Computed values

Compound  Symmetry  System  Method  Remark  Atomic volume [Å³ per atom]  measured
Hf2ZrCrN4  Pmmm  -  PBEsol  -  10.9  -
Ge3S2Se2Te2  P3m1  -  rev-vdW-DF2  -  23.2  -
ZnTe  P6_3/mmc  under 4 GPa pressure  PET-OMAD-S (machine-learned potential)  -  25.6  ZnTe (F-43m) at ambient pressure: volume 28.22 Å³/atom (diffraction)
PbZn5S6  P3m1  -  PET-OMat-S (machine-learned potential)  -  22.2  -
CdNi3O4  Pm-3n  -  CHGNet 0.3.0 (machine-learned potential)  -  11.0  -
Sc2GeSe  Pmmm  -  SevenNet-l3i5 (machine-learned potential)  -  21.0  -
ordered Sr2InZn3Sn1.5Ge2.5  Fmm2  (001) biaxial strain, ε = -1.5%  PBEsol  -  22.1  -
CO2-III  Cmce  -  LDA  -  12.4  CO2 (Pa-3): volume 14.82 Å³/atom (150 K, diffraction)
ordered ZnSe0.2Te0.8  Cm  -  LDA  -  26.6  -
Rb2LaBiS4  P2/m  at 1 GPa  HSE06  -  29.0  -
W2HfS5Te  P3m1  -  rVV10  -  21.0  -
YCuSi  P63/mmc  -  rev-vdW-DF2  -  18.5  volume 18.49 Å³/atom (diffraction)
C10H8N2S  P-1  under 4.5 GPa pressure  MACE-MPA-0+D3(BJ) (machine-learned potential)  doubtful: it relaxed to a cell whose proportions differ from the given one's by over 8%  8.7  C10H8N2S (P-1) at ambient pressure: volume 10.49 Å³/atom (120 K, diffraction)
ScPt6Ag  P4/mmm  -  SevenNet-l3i5 (machine-learned potential)  -  16.2  -
BiFeO3  P4mm  +1.5% [100] uniaxial strain  r2SCAN+rVV10  -  13.0  unstrained BiFeO3 (R3c): volume 12.46 Å³/atom (298 K, diffraction)
VRh  P4/mmm  +2% uniaxial strain along [100]  LDA  -  13.0  unstrained VRh (P4/mmm): volume 13.58 Å³/atom (diffraction)